* GaAs, doped with 10^15.5 cm⁻³ Be and 10^17.5 cm⁻³ N, grown at 600 °C with anion share 0.5: our DFT code (r2SCAN) (remark: in holes, at the solubility limit) common logarithm of the doping limit per cubic centimetre 12.19
* CaBe3O4 (space group Ama2): r²SCAN average volume per atom 10 Å³ per atom
* Tl3AsS4 fangite: r2SCAN+rVV10 ΔEf -0.4 eV atom⁻¹
* RaAuSb (10-10) (space group P6_3/mmc): r2SCAN+rVV10 γ_surf 0.8 J m⁻²
* NaNi2Ga (1 0 0) (space group Fm-3m): r²SCAN γ_surf 0.0 J m⁻²
* 4H-SiC, doped with 10^17.7 cm⁻³ Al, grown at 1550 °C with anion share 0.5 and 10^−1 bar of hydrogen, annealed at 1200 °C: VASP (PBEsol with hybrid band edges) (remark: hydrogen from H2 or its compound with the anion, whichever gives it the lower chemical potential) log₁₀ of the hole density in cm⁻³ 15.69, log10(compensating charge concentration [cm^-3]) 13.34, log₁₀ solid solubility (cm⁻³) 19.24, supersaturation in energy terms -1.02 eV
* NaYGa2Br6 (space group P2_1/c): HSE calculated band gap 4.1 eV
* GaSb with Be impurities at 10^20.04 cm⁻³, grown at 700 °C under conditions corresponding to 1 on a scale from anion-poor (0) to anion-rich (1): our DFT code (r2SCAN) (remark: in holes, at the solubility limit) common logarithm of the doping limit per cubic centimetre 20.65
* LiMg6Zn2ScO10 (space group C2/m): r²SCAN ionisation energy of a hydrogen-like donor 35.21 meV, aB* of a hydrogen-like donor 14.4 Å, static relative permittivity εr screening a point charge 14.0
* ordered Ba0.5Ca0.5Si (space group Pmmn): GGA-PBE net magnetization 0.0 μB/atom
* hexagonal LiCdBO3: r²SCAN average volume per atom 11 Å³ per atom; vs experiment: volume 10.83 Å³/atom (diffraction)
* UOSe (space group P4/nmm): the free ion's multiplets effective paramagnetic moment μ_eff of the isolated f-electron ion at room temperature 3.7 μB
* B-V2O5 (space group C2/c): r2SCAN+rVV10 calculated density 4.29 g/cc, E_compound − E_competing phases 19 meV atom⁻¹, cohesive energy of the solid 5.93 eV atom⁻¹; vs experiment: V2O5 (Pmmn): cohesive energy 5.6292 eV per atom (0 K); V2O5 (orthorhombic, Pmmn): density 3.35 g/cm³
* BaYCu4 (0 1 0) (space group Pmma): r²SCAN γ_surf 0.8 J m⁻²
* PbF4 (space group I41/amd): optB86b-vdW calculated density 6.96 g/cc, E_compound − E_competing phases -164 meV atom⁻¹; vs experiment: PbF4 (I4/mmm): density 6.7 g/cm³
* Au on Pd(100), at 350 K and 0.2 ML/s: PBE barriers and bonds in kinetic Monte Carlo log₁₀ of the surface density of islands in 1/cm² 12.59, exposed seed area fraction after 1 ML of deposition 3.59 %